Compound, Space group, Case, experimental value, Functional, Remark, Result
Ge₃N₈Si₃, Pm, -, -, PBE, -, theoretical band gap 3.1 eV
CoCu, P-6m2, "(11-20) surface, 8.6 Å film", -, PBE, doubtful, spin polarisation near the Fermi level -68.13 %
Ge₇Si, C2/m, "(001) face, 8.0 Å film, hydrogen-capped", -, PBE, -, surface energy relative to the bulk and H2 molecules 0.352 J/m²
BiSbTe3, P21/m, "sheet, 2 layers", -, PET-OMat-S+D3(BJ) (machine-learned potential), -, cleavage energy 0.4 J/m²
Li₂MnN₂, P-3m1, "C_N center, 6.25% C", -, r²SCAN+rVV10, -, net spin moment of the cell 23 μB; largest spin moment on one atom 2.969 μB
AgSe₂Tl, R3m, "(11-20) face, 6.5 Å film", -, PBEsol+D3(BJ), doubtful: it includes the strain energy of another functional's geometry, surface energy 0.5 J/m²
BN₂Sb, P-3m1, "neutral Va_Sb center, 32-atom cell, from the pure elements", -, SCAN, doubtful: it includes the strain energy of another functional's geometry, formation energy 1.2 eV
As₂GaIn, P3m1, "Sn_As center (next to 1 Ga and 3 In), 1 in 18", -, HSE06, doubtful, net spin moment of the cell 1 μB
PtRu, P-6m2, "(11-20) face, 6.8 Å film", -, r²SCAN+rVV10, -, density of states within about 0.2 eV of the Fermi level 1.433 states/eV per atom
ZrTi3Si4, Pm, "Hf substituting for Zr, 1 in 4", -, LAK, -, density of states within about 0.4 eV of the Fermi level 0.320 states/eV per atom
4H-SZn, -, "(10-10) face, 16.7 Å film", "SZn (zincblende, F-43m): electron affinity = 3.9 eV", PBE, -, electron affinity 4.0 eV
AlIn₃, Pm-3m, -, -, PBEsol, -, theoretical band gap 0.0 eV
NbO₁₀Ta₃, P1, -, -, r²SCAN, doubtful, electron effective mass 2.43 electron masses
Cl₂HfN₂Zr, C2/m, "two-dimensional crystal, 2 layers", -, rev-vdW-DF2, -, ionization energy 6.8 eV
F₃HNa₄, Pm-3m, -, -, PW91, -, formation energy -2.1 eV per atom
Mo₃S₈W, -, two-dimensional crystal, -, PBE, doubtful: the cell and its end members may not have kept one structure, energy of mixing from WS2 and MoS2 as such sheets -1.793 meV/atom
tetragonal PtS, -, -, "band gap = 0.64 eV (tetragonal, B17, polycrystal, thermal gap, p-type)", LDA, -, theoretical widest gap near the Fermi level 0.501 eV; theoretical gap between filled and empty levels 0.501 eV
CaCl₂, R-3m, -, "CaCl2 (Pnnm): band gap = 10.5 eV (single crystal, XPS and quantum yield)", LDA, -, theoretical widest gap near the Fermi level 4.931 eV; theoretical gap between filled and empty levels 4.931 eV
Na₃Pb₂, C2/m, "(110) face, 15.2 Å film", -, PBE, -, work function 2.8 eV
W7Ta, P-4m2, -, -, PET-OMat-S (machine-learned potential), -, volume 17 Å³ per atom
chalcopyrite CuInTe₂, -, -, volume = 29.33 Å³/atom (diffraction), CHGNet 0.3.0 (machine-learned potential), -, volume 31 Å³ per atom
Al₂InO₆Sc, P-3m1, -, -, LDA, doubtful: it includes the strain energy of another functional's geometry, formation energy -3.1 eV per atom
AsFe₂I, P4mm, "two-dimensional crystal, 1 layer", -, MACE-MPA-0 (machine-learned potential), doubtful: it includes the strain energy of another functional's geometry, formation energy 0.2 eV per atom
Al₂SSe, P-6m2, "neutral Se_S center, 32-atom cell, from the pure elements", -, LDA, doubtful: it includes the strain energy of another functional's geometry, formation energy 0.5 eV